Calculated properties

Ta2GaC [R-3m] by DFT (r2SCAN) => cell volume per atom 14.4 A^3/atom
Ag4NiAu [P4/mmm] by DFT (r2SCAN) (remark: without LO-TO splitting) => ω_max(Γ) 212 cm^-1
YScAgIn [F-43m] by DFT-PBEsol => lowest zone-center optical phonon frequency (negative if imaginary) 65.02 cm^-1, total EPC strength λ 0.396, mean free path of electrons at room temperature 3.164 nm
Cd3Hg3Se2Te4 [Cm] by Stillinger-Weber (force field) => Hill shear modulus 19.23 GPa, polycrystalline Young's modulus (Hill) 50.58 GPa, Poisson's ratio (Hill) 0.315, vL (polycrystal) 3.185 km/s, aggregate shear-wave velocity VS 1.655 km/s, Debye characteristic temperature from elastic data 174.3 K
RhAg4 [I4/m], uniaxial strain ε = +1.2% along [001] by DFT (r2SCAN) (remark: without LO-TO splitting) => ω_max(Γ) 171 cm^-1
NbCoNiSi2 [I-4m2] by hybrid DFT (HSE06) => calculated bandgap 0.00 eV
B3AlPSb3 [R3m] by rSCAN (remark: doubtful: it includes the strain energy of another functional's geometry) => formation enthalpy 0.32 eV/atom
NbMoSi4 [C2/m], 4.5 GPa by DFT (r2SCAN) => average DOS within approximately ±0.2 eV of the Fermi level 0.260 states/eV per atom
Te [P41] by r2SCAN+D3(BJ) (remark: without LO-TO splitting) => ω_max(Γ) 166 cm^-1; vs lab value: Te (crystalline tellurium, P3121): highest zone-centre phonon = 142 cm⁻¹ (Raman scattering)
MgCu2SiSeTe3 [Cm] by HISS => cell volume per atom 26.3 A^3/atom
L10 AuCu [P4/mmm] by PET-OMat-S (machine-learned potential) => cell volume per atom 14.9 A^3/atom; vs lab value: volume = 14.39 Å³/atom (diffraction)
Cu6ZnGa [P-6m2] by DFT-PBEsol (remark: without LO-TO splitting) => ω_max(Γ) 249 cm^-1
epsilon-Ti2N, uniaxial strain ε = +0.75% along [110] by PET-OMat-S (machine-learned potential) (remark: without LO-TO splitting) => ω_max(Γ) 617 cm^-1
HfIrCu [Cmcm], -0.8% (010) biaxial strain by DFT-PBEsol => lowest zone-center optical phonon frequency (negative if imaginary) 85.41 cm^-1
Mg3In2 [P-3m1] by SCAN (remark: doubtful) => average DOS within approximately ±0.2 eV of the Fermi level 0.357 states/eV per atom
TiRuRh2 [P4/mmm], at the lattice parameters of TiRuNi2 by hybrid DFT (HSE06) => calculated bandgap 0.00 eV